cubic Na₃SbSe₄, +1% equibiaxial strain in (001) | rSCAN | volume: 26.4 Å³/atom; vs experimental value: unstrained Na3SbSe4 (I-43m): volume 26.38 Å³/atom (diffraction)
rutile GeO2 (space group P42/mnm) | r²SCAN+D3(BJ) | volume: 9.3 Å³/atom; vs experimental value: volume 9.23 Å³/atom (diffraction)
alpha-KHF2 (space group I4/mcm) | LDA | volume: 11.9 Å³/atom; vs experimental value: volume 13.68 Å³/atom (diffraction)
Sc2AlN3 (space group P3m1) | PBEsol | volume: 12.9 Å³/atom
wurtzite AlN (space group P63mc), at 1.5 GPa | MEAM (force field) | volume: 10.4 Å³/atom; vs experimental value: AlN (P63mc) at ambient pressure: volume 10.43 Å³/atom (diffraction)
AsLi₂PZn₂ (space group P4̄m2) | LDA | volume: 15.5 Å³/atom
AlHSiSr (space group P3m1) | PBE | volume: 19.2 Å³/atom
rock-salt CsCl (space group Fm-3m) | LDA | volume: 38.8 Å³/atom; vs experimental value: volume 43.24 Å³/atom (diffraction)